CHGNet 0.3.0 (machine-learned potential) run on alpha-MgH2 in P42/mnm, at 16 GPa finished: volume = 8 Å³ per atom [measured: MgH2 (P42/mnm) at ambient pressure: volume 10.27 Å³/atom (diffraction)]
PBE run on HfTi3Si4 in Pmmm, no. 47, (010) plane strained biaxially by +4.5% finished: volume = 16 Å³ per atom
PET-OMAD-S (machine-learned potential) run on NaPt3Al in P6/mmm, no. 191 finished: volume = 17 Å³ per atom
SevenNet-l3i5 (machine-learned potential) run on In2GaYN4 in Pm, no. 6, -2% axial strain in the [001] direction finished: volume = 15 Å³ per atom
PET-MAD-S 1.6 (machine-learned potential) run on K5RbS6 in Amm2, no. 38, (100) plane strained biaxially by -1.5% finished: volume = 31 Å³ per atom
AM05 run on CoFePdNi5 in P4/mmm, no. 123 finished: volume = 11 Å³ per atom
r2SCAN run on 3C-SiC in F-43m, -1% biaxial strain in the (111) plane finished: volume = 10 Å³ per atom [measured: unstrained SiC (F-43m): volume 10.35 Å³/atom (diffraction)]
PBE run on Y2ScTaO7 in Cmmm, no. 65 finished: volume = 13 Å³ per atom
PBEsol run on CoNi4Si10 in Immm, no. 71, (100) plane strained biaxially by -1% finished: volume = 13 Å³ per atom
PBE+U run on GdRu2Al10 in Cmcm, no. 63 finished: volume = 16 Å³ per atom
PBEsol run on theta-tantalum mononitride, (0001) plane strained biaxially by +0.5% finished: volume = 11 Å³ per atom [measured: unstrained TaN (P-6m2): volume 10.78 Å³/atom (diffraction)]
MACE-MPA-0 (machine-learned potential) run on MgCu4O5 in R3m, no. 160 finished: volume = 12 Å³ per atom
PBE run on Co3ZnSi5 in P3m1, no. 156 finished: volume = 13 Å³ per atom
LDA run on zirconium diselenide in P-3m1, no. 164, -1% axial strain in the [1-100] direction finished: volume = 24 Å³ per atom
PBEsol run on Mg2Cu in P6_222, no. 180, -2% axial strain in the [1-100] direction finished: volume = 17 Å³ per atom [measured: unstrained Mg2Cu (Fddd): volume 18.22 Å³/atom (diffraction)]
PET-OMat-S (machine-learned potential) run on In2GaAlS6 in R3, no. 146, R3 configuration, 12% heteroatomic pairs finished: volume = 20 Å³ per atom
rigid-ion Morse (force field) run on ZrGe2O6 in C222, no. 21 finished: volume = 20 Å³ per atom
PBE run on Co2AgTi in P-6m2, no. 187 finished: volume = 14 Å³ per atom
PBEsol run on MnRuAs in P-62m finished: volume = 14 Å³ per atom [measured: volume 14.76 Å³/atom (diffraction)]
MACE-MPA-0 (machine-learned potential) run on Heusler MnPd2Sb in Fm-3m, no. 225 finished: volume = 17 Å³ per atom [measured: volume 16.48 Å³/atom (diffraction)]
LDA run on layered LCO in R-3m, no. 166 finished: volume = 8 Å³ per atom [measured: volume 8.06 Å³/atom (diffraction)]
PBE+U run on Ag8CrO6 in P6_3cm, no. 185 finished: volume = 15 Å³ per atom
MACE-MPA-0 (machine-learned potential) run on Na3V6N11 in P4bm, no. 100, 12 GPa finished: volume = 11 Å³ per atom
PBE run on CuAl3 in R-3m, no. 166, (11-20) plane strained biaxially by +0.5% finished: volume = 15 Å³ per atom
MACE-MPA-0 (machine-learned potential) run on BiAlO3 in R3m, no. 160 finished: volume = 12 Å³ per atom
r2SCAN run on LaNi2Ge2 in I4/mmm, no. 139 finished: volume = 17 Å³ per atom
PBE run on β-tridymite silicon dioxide in P6_3/mmc, no. 194, 2 GPa finished: volume = 17 Å³ per atom [measured: SiO2 (P63/mmc) at ambient pressure: volume 15.23 Å³/atom (diffraction)]
MACE-MPA-0+D3(BJ) (machine-learned potential) run on stannic oxide in P4_2/nmc, no. 137, 2 GPa finished: volume = 11 Å³ per atom [measured: SnO2 (P42/mnm) at ambient pressure: volume 11.91 Å³/atom (diffraction)]
LDA run on MoCl6 in Im-3m finished: volume = 31 Å³ per atom
PET-MAD-S 1.6 (machine-learned potential) run on Zr2TiGeO8 in Cm, at 15 GPa finished: volume = 12 Å³ per atom
PBE run on CrB-type YGe finished: volume = 23 Å³ per atom
EAM (force field) run on Fe2CoPd3Ni2 in Pmmm, no. 47 finished: volume = 13 Å³ per atom